DFT results

Compound	Symmetry	Case	measured	Functional	Remark	Result
Nb<sub>2</sub>MoRu<sub>4</sub>Ag intermetallic	P4/mmm	-	-	HSE06 hybrid DFT	-	formation energy -0.08 eV per atom
LaPt<sub>2</sub>Al<sub>2</sub> intermetallic	P4/mmm	-	-	GGA-PBEsol	-	lowest optical phonon at the zone centre (negative if imaginary) 91.53 cm⁻¹; resistivity from phonons at 300 K (in the basal plane) 16.70 μΩ cm; resistivity from phonons at 300 K (along c) 54.16 μΩ cm; electron-phonon coupling constant λ 0.644; electrons' mean free path at 300 K 5.023 nm
Ba<sub>2</sub>Ag<sub>2</sub>S<sub>3</sub>O	Fmmm	-	-	HSEsol	-	calculated band gap 0.00 eV
CeScSi	I4/mmm	-1% biaxial strain in the (001) plane	unstrained CeScSi (I4/mmm): volume = 24.26 Å³/atom (diffraction)	GGA-PBEsol	-	volume 22.3 Å³ per atom
Ti<sub>5</sub>WIn<sub>2</sub> intermetallic	I4/mmm	-	-	r²SCAN+SOC	-	density of states within about 0.2 eV of the Fermi level 1.069 states/eV per atom
GeAsSe	Pnna	(001)-plane biaxial strain: -3%	-	PET-MAD-S 1.6+D3(BJ) (machine-learned potential)	-	lowest optical phonon at the zone centre (negative if imaginary) 22.63 cm⁻¹
CdZnHg<sub>2</sub>SeTe<sub>3</sub>	Cm	-	-	r2SCAN meta-GGA	-	density 6.753 g/cm³; mean distance to the nearest neighbour 2.642 Å; lattice constant a 8.989 Å; lattice constant b 8.987 Å; lattice constant c 6.336 Å; β of the conventional cell 90.29 °
RuAl7	P4/mmm	-	-	GGA-PBEsol	without LO-TO splitting	highest zone-center phonon 357 cm⁻¹
TaN	Cmcm	-	-	OFR2	-	density of states within about 0.4 eV of the Fermi level 0.249 states/eV per atom
SrTiPt<sub>2</sub>Al intermetallic	I-4m2	-	-	GGA-PBEsol	-	bulk modulus 109 GPa
NbMoSSe3	P3m1	-	-	optB88-vdW	doubtful: it includes the strain energy of another functional's geometry	formation energy -0.83 eV per atom
BaSr3H4As4	Imm2	-	-	r2SCAN meta-GGA	-	lowest optical phonon at the zone centre (negative if imaginary) -364.5 cm⁻¹; mean electronic relative permittivity 5.712; long-wavelength refractive index (mean over directions) 2.390